Hf3Rh4Cu [Pmmm] | r2SCAN meta-GGA | modulus of rigidity: 75.4 GPa | Young's modulus: 201 GPa | Poisson ratio: 0.33 | density ρ: 13.1 g cm⁻³ | bulk modulus B: 199 GPa | A^U: 0.25
K2 Li1 O4 V1 [C2/m] | r2SCAN meta-GGA | modulus of rigidity: 15.1 GPa | Young's modulus: 40.3 GPa | Poisson ratio: 0.33 | density ρ: 2.76 g cm⁻³ | bulk modulus B: 39.9 GPa | A^U: 7.4
Ca1 Mo2 O4 [Pmmn] | r²SCAN+U | modulus of rigidity: 42.8 GPa | Young's modulus: 114 GPa | Poisson ratio: 0.33 | density ρ: 5.23 g cm⁻³ | bulk modulus B: 109 GPa | A^U: 0.54
CsSr2Nb3O10 [P4/mmm] | r2SCAN meta-GGA | modulus of rigidity: 54.0 GPa | Young's modulus: 137 GPa | Poisson ratio: 0.27 | density ρ: 5.17 g cm⁻³ | bulk modulus B: 87.2 GPa | A^U: 1.9
Ga1 Ir1 Pt1 Zn1 [Pmmm] | r2SCAN meta-GGA | modulus of rigidity: 74.7 GPa | Young's modulus: 201 GPa | Poisson ratio: 0.35 | density ρ: 15.5 g cm⁻³ | bulk modulus B: 219 GPa | A^U: 1.4
Fe2 Ga9 Sr1 [P6/mmm] | r2SCAN meta-GGA | modulus of rigidity: 53.6 GPa | Young's modulus: 132 GPa | Poisson ratio: 0.23 | density ρ: 6.63 g cm⁻³ | bulk modulus B: 79.8 GPa | A^U: 0.15
Cs2MoS4 [Pnma] | r²SCAN+rVV10 | modulus of rigidity: 9.2 GPa | Young's modulus: 23.4 GPa | Poisson ratio: 0.27 | density ρ: 3.55 g cm⁻³ | bulk modulus B: 17.1 GPa | A^U: 0.12
Cs2 Mg2 O12 W3 [P213] | r2SCAN meta-GGA | modulus of rigidity: 30.4 GPa | Young's modulus: 74.0 GPa | Poisson ratio: 0.22 | density ρ: 5.41 g cm⁻³ | bulk modulus B: 43.5 GPa | A^U: 0.04
Pd5 Pt1 Ti6 [Immm] | r2SCAN meta-GGA | modulus of rigidity: 67.9 GPa | Young's modulus: 180 GPa | Poisson ratio: 0.33 | density ρ: 9.10 g cm⁻³ | bulk modulus B: 171 GPa | A^U: 1.0
Ba4Mn3O10 [Cmce] | r²SCAN+U | modulus of rigidity: 56.6 GPa | Young's modulus: 145 GPa | Poisson ratio: 0.28 | density ρ: 6.08 g cm⁻³ | bulk modulus B: 110 GPa | A^U: 0.08
L12 MnNi3 | r2SCAN meta-GGA | modulus of rigidity: 100 GPa | Young's modulus: 256 GPa | Poisson ratio: 0.28 | density ρ: 8.59 g cm⁻³ | bulk modulus B: 190 GPa | A^U: 1.2
Al2 C1 Ni1 Zr3 [Fd-3m] | r2SCAN meta-GGA | modulus of rigidity: 107 GPa | Young's modulus: 261 GPa | Poisson ratio: 0.22 | density ρ: 5.95 g cm⁻³ | bulk modulus B: 155 GPa | A^U: 0.00
C6H6CeNO8S [P-1] | r²SCAN+rVV10 | modulus of rigidity: 18.8 GPa | Young's modulus: 49.0 GPa | Poisson ratio: 0.30 | density ρ: 2.72 g cm⁻³ | bulk modulus B: 37.7 GPa | A^U: 3.6
Al3 Cu2 Rh1 [P-3m1] | r2SCAN meta-GGA | modulus of rigidity: 72.9 GPa | Young's modulus: 190 GPa | Poisson ratio: 0.30 | density ρ: 6.60 g cm⁻³ | bulk modulus B: 161 GPa | A^U: 1.5
Cu2 Te1 Y2 [P-6m2] | r2SCAN meta-GGA | modulus of rigidity: 19.7 GPa | Young's modulus: 54.3 GPa | Poisson ratio: 0.38 | density ρ: 6.20 g cm⁻³ | bulk modulus B: 74.9 GPa | A^U: 1.0
Au1 La3 S7 Sn1 [P63] | r2SCAN meta-GGA | modulus of rigidity: 30.8 GPa | Young's modulus: 79.3 GPa | Poisson ratio: 0.29 | density ρ: 5.51 g cm⁻³ | bulk modulus B: 62.0 GPa | A^U: 0.22
Ba1 Ge2 Rh2 [I4/mmm] | r2SCAN meta-GGA | modulus of rigidity: 43.3 GPa | Young's modulus: 108 GPa | Poisson ratio: 0.25 | density ρ: 7.58 g cm⁻³ | bulk modulus B: 63.1 GPa | A^U: 1.1
In2 Mo1 Pt9 [P4/mmm] | r2SCAN meta-GGA | modulus of rigidity: 81.2 GPa | Young's modulus: 218 GPa | Poisson ratio: 0.34 | density ρ: 18.1 g cm⁻³ | bulk modulus B: 233 GPa | A^U: 0.27
Ca2 Cu1 Sr3 [Immm] | r2SCAN meta-GGA | modulus of rigidity: 9.0 GPa | Young's modulus: 22.9 GPa | Poisson ratio: 0.27 | density ρ: 2.54 g cm⁻³ | bulk modulus B: 16.3 GPa | A^U: 0.86
Ba2 O10 P2 U1 [P-1] | r2SCAN meta-GGA | modulus of rigidity: 20.6 GPa | Young's modulus: 53.9 GPa | Poisson ratio: 0.31 | density ρ: 5.12 g cm⁻³ | bulk modulus B: 39.6 GPa | A^U: 2.4
BaZn(SeO3)2 [P21/c] | r2SCAN meta-GGA | modulus of rigidity: 17.7 GPa | Young's modulus: 44.7 GPa | Poisson ratio: 0.26 | density ρ: 4.61 g cm⁻³ | bulk modulus B: 30.0 GPa | A^U: 0.67
Au1 Mn7 N2 [P4/mmm] | r2SCAN meta-GGA | modulus of rigidity: 92.9 GPa | Young's modulus: 228 GPa | Poisson ratio: 0.23 | density ρ: 7.93 g cm⁻³ | bulk modulus B: 138 GPa | A^U: 0.04
Al4 Fe1 La1 [Pmma] | r2SCAN meta-GGA | modulus of rigidity: 58.4 GPa | Young's modulus: 141 GPa | Poisson ratio: 0.21 | density ρ: 4.53 g cm⁻³ | bulk modulus B: 79.6 GPa | A^U: 0.37
calcium iridate (CaIrO3) [P6322] | r2SCAN meta-GGA | modulus of rigidity: 44.6 GPa | Young's modulus: 118 GPa | Poisson ratio: 0.33 | density ρ: 6.89 g cm⁻³ | bulk modulus B: 110 GPa | A^U: 1.4; vs experimental value: CaIrO3 (Cmcm): bulk modulus 181 GPa (single crystal, single-crystal compression to 8 GPa)
Ga1 Hf1 In2 [I4/mmm] | r2SCAN meta-GGA | modulus of rigidity: 60.7 GPa | Young's modulus: 151 GPa | Poisson ratio: 0.24 | density ρ: 9.79 g cm⁻³ | bulk modulus B: 96.2 GPa | A^U: 0.52
Mn3 O24 P6 W1 [R3] | r²SCAN+U | modulus of rigidity: 57.1 GPa | Young's modulus: 136 GPa | Poisson ratio: 0.19 | density ρ: 3.66 g cm⁻³ | bulk modulus B: 72.9 GPa | A^U: 0.50
La3Y13O24 [C2] | r2SCAN meta-GGA | modulus of rigidity: 59.2 GPa | Young's modulus: 156 GPa | Poisson ratio: 0.32 | density ρ: 5.22 g cm⁻³ | bulk modulus B: 141 GPa | A^U: 0.11
Mg3HgS4 [Pmn21] | r2SCAN meta-GGA | modulus of rigidity: 19.1 GPa | Young's modulus: 51.8 GPa | Poisson ratio: 0.35 | density ρ: 3.55 g cm⁻³ | bulk modulus B: 59.2 GPa | A^U: 0.12
Sc8C2O [C2/m] | r2SCAN meta-GGA | modulus of rigidity: 50.2 GPa | Young's modulus: 127 GPa | Poisson ratio: 0.26 | density ρ: 3.31 g cm⁻³ | bulk modulus B: 87.4 GPa | A^U: 0.58
C8H4Br2O2 [C2/c] | r²SCAN+rVV10 | modulus of rigidity: 5.3 GPa | Young's modulus: 14.1 GPa | Poisson ratio: 0.32 | density ρ: 2.39 g cm⁻³ | bulk modulus B: 12.6 GPa | A^U: 2.2
Al1 Hf1 Ti4 [Cmmm] | r2SCAN meta-GGA | modulus of rigidity: 48.2 GPa | Young's modulus: 125 GPa | Poisson ratio: 0.29 | density ρ: 6.20 g cm⁻³ | bulk modulus B: 100 GPa | A^U: 2.0
Ag4 Al1 La2 Zn3 [P-4m2] | r2SCAN meta-GGA | modulus of rigidity: 12.9 GPa | Young's modulus: 36.6 GPa | Poisson ratio: 0.42 | density ρ: 7.34 g cm⁻³ | bulk modulus B: 77.2 GPa | A^U: 3.4